Mg-Zr-Cu compound MgZr2Cu2 (space group P4/mbm), (201) surface plane by DFT-r2SCAN => surface energy 1.59 J/m2
lithium zinc sulfide (Li4Zn3S5) (space group R3m) by DFT-r2SCAN => volume 17.8 Å³/atom
Ni-Zn compound NiZn3 (space group P63/mmc), (0001) surface plane, slab: large by RPBE (remark: relaxed again to a volume 8% larger than its try's) => adsorption energy of CO by RPBE -1.20 eV
Hf2N2Po (space group Immm) by DFT-r2SCAN => net moment 0.00 μB/atom
K2BaO2 (space group R-3m) by r²SCAN+D4 => shear modulus 7 GPa, Young's modulus 19 GPa
Mo-Ir-Pt compound MoIrPt2 (space group I4/mmm) by DFT-r2SCAN => density 18.83 g/cm³, energy above competing phases 153 meV/atom, cohesive energy 6.21 eV/atom, states at Fermi level 1.11 per eV per atom
magnesium gallium telluride (MgGa2Te4) (space group I-4) by DFT-r2SCAN => energy of formation -0.60 eV/atom
Zn2Al3Sb3Te2 (space group C2) by r²SCAN+rVV10 => volume 28.8 Å³/atom
Pb2GeO6 (space group P321) by DFT-r2SCAN => computed band gap 0.00 eV
Au2SiS3 (space group P-1) by r²SCAN+rVV10 => volume 23.2 Å³/atom
calcium hafnium oxide (Ca2HfO4) (space group Pbam), ion: Mn2+ by a hybrid's calculation of manganese's light (HSE06 ΔSCF on r²SCAN+U's structure, scaled to measurement) => energy of Mn²⁺'s emission 1.6 eV
ThNi2Ir3 (space group P6/mmm) by DFT-r2SCAN => shear modulus 99 GPa, Young's modulus 260 GPa